First-principles data

At the HSE06 level, a two-dimensional (2D) nanosheet of ScSbSeTe$_2$ (uniaxially strained by +1% along a shortest lattice vector) (remark: doubtful: the k-points may have missed a band edge, or a crossing of bands) shows an E$_{vac}$ − E$_{VBM}$ of 6.26 eV.

At the vdW-DF-C09 level, hexagonal ordered InGa$_{0.5}$Al$_{0.5}$S$_3$ in P$\bar{6}$m2 (at 3 GPa) shows a calculated electronic band gap of 0.30 eV.

According to HSEsol, monoclinic WGe$_3$O$_8$ in C2 has a calculated minimum direct band gap of 2.443 eV.

At the WC level, orthorhombic ordered Ba$_{0.5}$Sr$_{0.5}$TiO$_3$ in Amm2 shows a m$_e$* of 0.57 m_0.

At the PBE+D3(BJ) level, ZrS2 in P21/c shows a formation energy from the elements of -1.65 eV/atom. As measured, ZrS2 (hexagonal, P-3m1) has a formation enthalpy of -577.4 kJ/mol (298 K).

At the PBEsol level, RuCo in Pm (+1.5% biaxial strain in the (001) plane, other dimensions held) shows a calculated electronic band gap of 0.00 eV.

According to rigid-ion Morse (force field), anatase-type SnO2 in I41/amd (+1.2% biaxial strain in the (001) plane) has a strain energy E$_s$ of 4.264 meV atom⁻¹ and a mean in-plane normal stress in the tension-positive convention of 4.243 GPa.

According to PBEsol, rhombohedral LiAlSn$_2$O$_6$ in R3 (+2.4% biaxial strain in (0001), no Poisson relaxation) has a mean nearest-neighbour (NN) spacing of 2.000 Å, a shortest Li–neighbor distance in the first coordination shell of 2.091 Å and a longest center-to-vertex distance in the Li coordination polyhedron of 2.091 Å.

According to PBE, GaAlBi2 in P3m1 (remark: without LO-TO splitting) has a highest optical phonon frequency at Γ of 278 cm-1.

According to PBE, orthorhombic AlTaO$_4$ in Cmc2$_1$ has a volume of 12.2 Å^3/atom. Experiment gives AlTaO4 (C2/m) a volume of 11.73 Å³/atom (diffraction).

At the PBE level, orthorhombic Pb$_4$Ti$_2$Sb$_2$O$_{13}$ in Imm2 (+0.75% isotropic strain within the (100) plane) (remark: doubtful) shows a direction-averaged hole mass m$_h$ (harmonic mean) of 0.948 m_0.

At the MACE-MPA-0 (machine-learned potential) level, monoclinic TiCrN$_2$ in P2/m shows a formation energy from the elements of -1.09 eV/atom.

At the PBEsol level, hexagonal Si$_4$C$_3$Ge in P6$_3$mc (-4.5% axial strain in the [0001] direction) shows a volume of 12.2 Å^3/atom.

According to PBE, Cd2WC2 in Imm2 has a calculated electronic band gap of 0.00 eV.

At the HSE06 level, 1T-PtS$_2$ shows a calculated minimum direct band gap of 1.600 eV.

At the r2SCAN+D3(BJ) level, tetragonal Ga$_2$S$_2$Te in I4$_1$md (+3.6% biaxial strain in (001), no Poisson relaxation) shows a direction-averaged hole mass m$_h$ (harmonic mean) of 1.909 m_0, a strain energy E$_s$ of 14.95 meV atom⁻¹ and a mean in-plane normal stress in the tension-positive convention of 2.616 GPa.